DFT results

formula & space group & case & experiment & functional & remark & result \\
\hline
tetragonal ScPt$_{2}$Cd & I$\bar{4}$m2 & - & - & hybrid DFT (HSE06) & - & volume per atom 17.0 Å³/atom \\
BaYAuTe3 & Cmcm & - & - & DFT-PBEsol & - & harmonic mean of the directional hole effective masses 0.238 m_e; Voigt–Reuss–Hill shear modulus 18.32 GPa; aggregate Young's modulus Y (VRH) 47.91 GPa; Poisson's ratio from the Hill-averaged bulk and shear moduli 0.307; longitudinal sound velocity v$_{l}$ (polycrystalline) 3.005 km s⁻¹ \\
hexagonal HfSe & P6$_{3}$/mmc & - & - & DFT (r2SCAN) & without LO-TO splitting & highest Γ-point phonon frequency 199 1/cm \\
tetragonal CuHg$_{2}$GaSe$_{4}$ & I$\bar{4}$ & - & - & PET-OMat-S (machine-learned potential) & - & formation energy from the elements -0.33 eV per atom \\
Ti6SnSb2 & P-62m & - & - & r2SCAN+SOC & doubtful: the average over energy may be far from the value at the Fermi level itself, and can even change the other way & electronic density of states near the Fermi level (within about 0.2 eV) 0.596 states/eV per atom \\
Li$_{2}$RbCs$_{3}$P$_{2}$ & Pm, #6 & - & - & DFT (r2SCAN) & - & a 6.562 Å; unit-cell parameter b 6.312 Å; c lattice constant 7.013 Å; crystallographic density D$_{x}$ 3.363 g/cm^3; nearest-neighbor distance averaged over all atoms 3.026 Å; β (conventional cell) 107.8 ° \\
tetragonal Ca$_{5}$Se$_{4}$Te & I4/m & (001) plane strained biaxially by -3%, remaining dimensions unchanged & - & r2SCAN+D3(BJ)-ATM & without LO-TO splitting & highest Γ-point phonon frequency 249 1/cm \\
α-GeTe & - & - & optical gap 0.8 eV (crystalline, approximate absorption edge, probably Burstein-shifted above the true gap) & hybrid DFT (HSE06) & - & theoretical band gap E$_{g}$ 0.77 eV \\
rhombohedral CdAt$_{2}$ & R$\bar{3}$m & P = 1.5 GPa & - & r2SCAN+D3(BJ) & - & minimum optical phonon frequency ω$_{min}$ at the Γ point (imaginary modes negative) 42.97 1/cm \\
tetragonal NbCu$_{2}$ & I4/mmm & - & - & PBEsol+DMFT & - & largest lasting magnetic moment of any d shell in the paramagnetic regime 0.137 Bohr magnetons; highest instantaneous on-site magnetic moment of the d electrons 1.762 Bohr magnetons; m*/m$_{band}$ 1.086 \\
orthorhombic LaTaN$_{2}$O & Ima2 & - & - & DFT (r2SCAN) & without LO-TO splitting & highest Γ-point phonon frequency 911 1/cm \\
rhombohedral Y$_{2}$In$_{2}$GaN$_{5}$ & R$\bar{3}$m & (10$\bar{1}$0) plane strained biaxially by -2.25% & - & CHGNet 0.3.0 (machine-learned potential) & - & volume per atom 12.9 Å³/atom \\
orthorhombic Ca$_{3}$SeC$_{3}$ & Cmmm & uniaxial [010] strain of +1.5%, laterally clamped & - & DSH & - & theoretical band gap E$_{g}$ 1.51 eV \\
triclinic Ta$_{5}$Ni & P$\bar{1}$ & - & - & DFT-PBEsol & - & electronic density of states near the Fermi level (within about 0.4 eV) 0.892 states/eV per atom; highest Γ-point phonon frequency of the simulation cell 192.1 1/cm \\
monoclinic LiHgBr$_{3}$ & C2/m & - & - & PET-OMat-S+D3(BJ) (machine-learned potential) & - & formation energy from the elements -1.09 eV per atom \\
orthorhombic Ag$_{2}$GeTe$_{2}$S & Cmc2$_{1}$ & - & - & r2SCAN+SOC & - & volume per atom 28.0 Å³/atom \\
rhombohedral CrMo$_{3}$Ru$_{2}$ & R$\bar{3}$m & (11$\bar{2}$0) plane strained biaxially by +2.4% & - & vdW-DF2 & - & volume per atom 16.4 Å³/atom \\
trigonal ScInAlN$_{3}$ & P3m1 & - & - & DFT-PBEsol & - & static ε$_{r}$ 33.8 \\
Ag3BiS4 & C2/m & - & - & hybrid DFT (HSE06) & - & electronic density of states near the Fermi level (within about 0.2 eV) 0.274 states/eV per atom \\
rhombohedral Cd$_{3}$HgSe$_{4}$ & R3m & - & - & optB88-vdW & - & formation energy from the elements -0.47 eV per atom \\
trigonal CuInSe$_{2}$ & P3m1 & - & CuInSe2 (chalcopyrite, I-42d): bulk modulus 53.6 GPa & DFT-PBEsol & - & compression modulus 60 GPa \\
Ba4Ge3O10 & I4/mmm & +0.75% uniaxial strain along [110] & - & DFT-PBEsol & - & volume per atom 13.1 Å³/atom \\
rhombohedral perovskite LaAlO$_{3}$ & - & (10$\bar{1}$0) plane strained biaxially by +0.8% & unstrained LaAlO3 (R-3c): band gap 5.6 eV (single crystal, optical measurement) & B3LYP & - & theoretical band gap E$_{g}$ 5.69 eV \\
Z-phase TaCrN & P4/nmm & - & - & DFT-PBEsol & - & volume per atom 10.9 Å³/atom \\
tetragonal Mn$_{2}$CoZn & P4mm & - & - & PET-OMat-S (machine-learned potential) & - & minimum optical phonon frequency ω$_{min}$ at the Γ point (imaginary modes negative) 160.2 1/cm \\
breithauptite (NiSb) & P6$_{3}$/mmc & - & - & DFT-PBEsol & - & electronic density of states near the Fermi level (within about 0.2 eV) 0.520 states/eV per atom; Fermi-surface average of v$_{F}$ 6.572 10⁵ m/s \\
rhombohedral VS$_{2}$ & R3m & uniaxial [1$\bar{1}$00] strain of -3.6%, laterally clamped & unstrained VS2 (P-3m1): highest zone-centre phonon 390 cm⁻¹ (powder, 5 K, far-infrared absorption in a CsI pellet) & r2SCAN+D3(BJ) & without LO-TO splitting & highest Γ-point phonon frequency 457 1/cm \\
tetragonal LiAlI$_{4}$ & I$\bar{4}$ & - & - & SG4 & doubtful: it relaxed to a cell whose proportions differ from the given one's by over 8% & formation energy from the elements -0.95 eV per atom \\
In4Sb3Bi & P-43m & - & - & MACE-MPA-0 (machine-learned potential) & - & minimum optical phonon frequency ω$_{min}$ at the Γ point (imaginary modes negative) 37.37 1/cm \\
tetragonal YSbO$_{4}$ & I4$_{1}$/amd & - & - & hybrid DFT (HSE06) & - & theoretical band gap E$_{g}$ 4.35 eV \\
trigonal YScAlN$_{3}$ & P3m1 & - & - & PET-OMAD-S (machine-learned potential) & - & Voigt–Reuss–Hill shear modulus 117.6 GPa; aggregate Young's modulus Y (VRH) 294.1 GPa; single-crystal elastic constant C11 362.8 GPa; single-crystal elastic constant C12 129.8 GPa; single-crystal elastic constant C13 91.26 GPa; single-crystal elastic constant C33 417.7 GPa \\
hexagonal Y$_{3}$AuAl$_{3}$Ge$_{2}$ & P$\bar{6}$2m & - & - & OFR2 & - & volume per atom 19.8 Å³/atom \\